{"compound": "InGaBi2", "space_group": "P42/nmc", "system": "(001) surface, 9.9 Å film", "method": "PBE", "remark": "doubtful", "DOS within ~0.2 eV of E_F [states/eV per atom]": 0.371}
{"compound": "BaMg2Pb2", "space_group": "P4/nmm", "system": "(100) surface, 9.9 Å film", "method": "PBEsol", "DOS within ~0.2 eV of E_F [states/eV per atom]": 0.390}
{"compound": "NbTiZr2N4(010)", "space_group": "C2/m", "system": "4.7 Å thick", "method": "PBE", "DOS within ~0.2 eV of E_F [states/eV per atom]": 0.591}
{"compound": "TiH2 (titanium dihydride)", "system": "(101)-cut slab, roughly 8 angstroms thick", "method": "PBEsol", "DOS within ~0.2 eV of E_F [states/eV per atom]": 0.524}
{"compound": "Rh", "space_group": "Fm-3m", "system": "(001) surface, 7.7 Å film", "method": "PBE", "DOS within ~0.2 eV of E_F [states/eV per atom]": 2.060}
{"compound": "B20-type manganese monogermanide", "method": "RPBE", "DOS within ~0.2 eV of E_F [states/eV per atom]": 0.921, "spin polarization near E_F [%]": -1.40, "largest local spin magnetic moment μ_spin [Bohr magnetons]": 1.389, "observed": "ordered moment = 1.83 μB (B20 cubic, for Mn, 10 K, neutron powder diffraction)"}
{"compound": "4Hb-tantalum diselenide", "system": "2D sheet, layer count 3", "method": "PBE", "DOS within ~0.2 eV of E_F [states/eV per atom]": 0.574}
{"compound": "hexagonal Pd2Ge", "space_group": "P-62m", "method": "PBEsol", "DOS within ~0.2 eV of E_F [states/eV per atom]": 0.240}
{"compound": "MgAu2Al", "space_group": "P63/mmc", "system": "(10-10) surface, 7.6 Å film", "method": "r2SCAN+D3(BJ)-ATM", "remark": "doubtful", "DOS within ~0.2 eV of E_F [states/eV per atom]": 0.356}
{"compound": "CuLi2Ge", "space_group": "F-43m", "method": "WC", "DOS within ~0.2 eV of E_F [states/eV per atom]": 0.257, "average Fermi velocity [10⁵ m/s]": 9.512}
{"compound": "Ni2TlS2", "system": "(101) film, about 7 Å thick", "method": "PBEsol", "DOS within ~0.2 eV of E_F [states/eV per atom]": 0.928}
{"compound": "AgCu2Sn", "space_group": "Cmcm", "system": "(001) surface, 6.6 Å film", "method": "r2SCAN", "remark": "doubtful", "DOS within ~0.2 eV of E_F [states/eV per atom]": 0.387}
{"compound": "NbSTe", "space_group": "R3m", "method": "PBE", "DOS within ~0.2 eV of E_F [states/eV per atom]": 0.826, "average Fermi velocity [10⁵ m/s]": 3.294}
{"compound": "Pt2GeSi(010)", "space_group": "Pmc21", "system": "6.1 Å thick", "method": "PBE", "DOS within ~0.2 eV of E_F [states/eV per atom]": 0.542}
{"compound": "TiS2 (titanium(IV) sulfide)", "space_group": "P-3m1", "method": "PBE+D3(BJ)", "DOS within ~0.2 eV of E_F [states/eV per atom]": 0.177, "average Fermi velocity [10⁵ m/s]": 3.335}
{"compound": "FeSe (iron(II) selenide)", "system": "(10-10)-cut slab, around 10 angstroms thick, outermost selenium swapped out for sulfur", "method": "PBE", "DOS within ~0.2 eV of E_F [states/eV per atom]": 1.130, "spin polarization near E_F [%]": -36.86, "largest local spin magnetic moment μ_spin [Bohr magnetons]": 2.370}
{"compound": "TaSi3C2Ge2", "space_group": "P3m1", "method": "r2SCAN", "DOS within ~0.2 eV of E_F [states/eV per atom]": 0.392}
{"compound": "Cu2TiZr", "space_group": "P4/mmm", "method": "PBEsol", "DOS within ~0.2 eV of E_F [states/eV per atom]": 1.502, "average Fermi velocity [10⁵ m/s]": 1.999, "largest local spin magnetic moment μ_spin [Bohr magnetons]": 0.037}
{"compound": "SrGe2", "system": "(11-20) film, about 8 Å thick, with La for the outermost Sr", "method": "PBE", "DOS within ~0.2 eV of E_F [states/eV per atom]": 0.556}
{"compound": "Ta (tantalum metal)", "space_group": "Im-3m", "system": "(001)-oriented surface, 6.6 Å thick", "method": "PBE", "DOS within ~0.2 eV of E_F [states/eV per atom]": 1.236}
{"compound": "CdGePAs(11-20)", "space_group": "R3m", "system": "6.1 Å thick", "method": "PBEsol", "DOS within ~0.2 eV of E_F [states/eV per atom]": 0.511}
{"compound": "marcasite-type copper diselenide(100)", "system": "7.6 Å thick", "method": "PBE", "DOS within ~0.2 eV of E_F [states/eV per atom]": 0.638}
{"compound": "Ir4ZnAlB4", "space_group": "C2/m", "method": "PBE", "DOS within ~0.2 eV of E_F [states/eV per atom]": 0.212}
{"compound": "Nb2AsP(010)", "space_group": "Imm2", "system": "6.8 Å thick", "method": "PBEsol", "DOS within ~0.2 eV of E_F [states/eV per atom]": 0.584}